TiWRh2(1 1 0) in P4/mmm, tetragonal, 7.9 Å thick film | PBE | work function Φ: 4.21 eV
FePdSi4(11-20) in R-3m, rhombohedral, 7.5 Å thick film | LDA | work function Φ: 4.99 eV
HfZrN2 in P-6m2, (11-20) surface, 6.3 Å film | PBEsol | work function Φ: 3.85 eV
ZrTeSe, sheet | RPBE | work function Φ: 4.89 eV
B2 TiCo in Pm-3m, (110) surface, 10.5 Å film | PBEsol | work function Φ: 4.18 eV
WMoTe4 in Pmn21, sheet, 2 layers | r²SCAN+D3(BJ) | work function Φ: 4.66 eV
TaNbAl6 in C2/m, (010) surface, 3.9 Å film | PBE | work function Φ: 4.18 eV
ordered Zr0.5Ti0.5N(1 1 0) in P4/mmm, tetragonal, 8.8 Å thick film | BLYP | work function Φ: 1.84 eV
NbMoAs2(0 1 0) in P21/m, monoclinic, 5.2 Å thick film | PBE | work function Φ: 4.42 eV
Bi3Se4 in R-3m, rhombohedral, 2D sheet, 2L | LDA | work function Φ: 4.81 eV
GST124(10-11) in R-3m, rhombohedral, 11.0 Å thick film | WC | work function Φ: 4.40 eV
1T-tantalum disulfide, 2D sheet, 3L | rVV10 | work function Φ: 5.21 eV [experimental value: TaS2 (P-3m1): work function = 5.2 eV]
TiNbRu2 in P4/mmm, (110) surface, 4.3 Å film | PBEsol | work function Φ: 4.40 eV
SrZn2Ag in P4/mmm, (110) surface, 12.1 Å film | RPBE | work function Φ: 2.80 eV
ordered NiGe0.5Si0.5(0 1 0) in P21/m, monoclinic, 5.1 Å thick film | PBEsol | work function Φ: 4.61 eV
Sc2VN3, slab cut parallel to the (10-10) plane, approximately 8 Å thick, {211} in cubic notation, with lutetium replacing the outermost scandium | PBE | work function Φ: 3.35 eV